Calculated properties

According to rev-vdW-DF2, YCl (#216) has a volume per atom of 29.4 Å3/atom. According to SevenNet-0 (machine-learned potential), ZrTi3O8 (#10) has a volume per atom of 11.3 Å3/atom. At the DFT (PBEsol) level, HfZrO4 (Pmmn) (-1.6% uniaxial strain along [100]) shows a volume per atom of 10.9 Å3/atom. At the EAM (force field) level, CoNi2Cu2 (R-3m) shows a volume per atom of 11.3 Å3/atom. According to DFT (PBE), KSrCO3F (P-6m2) (+1% biaxial strain in the (0001) plane) has a volume per atom of 17.0 Å3/atom. When unstrained KSrCO3F (P-6m2) is measured, the volume is 16.07 Å³/atom (293 K, diffraction). At the r2SCAN+rVV10 level, BN (#187) (initial structure: WC type) shows a volume per atom of 5.9 Å3/atom. As measured, BN (F-43m) has a volume of 5.91 Å³/atom (diffraction). At the PBEsol+D3(BJ) level, InAl3O6 (#146) ((0001) biaxial strain, ε = -1%) shows a volume per atom of 9.3 Å3/atom. According to WC, B20 CoSi has a volume per atom of 10.6 Å3/atom. According to DFT (PBEsol), W3Ge2Si4 (#42) (+1.2% [010] uniaxial strain) has a volume per atom of 14.0 Å3/atom. At the DFT (r2SCAN) level, CdZnTe2 (#156) ((0001) biaxial strain, ε = +1%) shows a volume per atom of 32.3 Å3/atom. At the rigid-ion Morse (force field) level, ZrSiO4 (#8) shows a volume per atom of 24.4 Å3/atom. As measured, ZrSiO4 (I41/amd) has a volume of 10.95 Å³/atom (diffraction). According to DFT (PBE), SrPbRu2O6 (P4/mmm) has a volume per atom of 12.6 Å3/atom.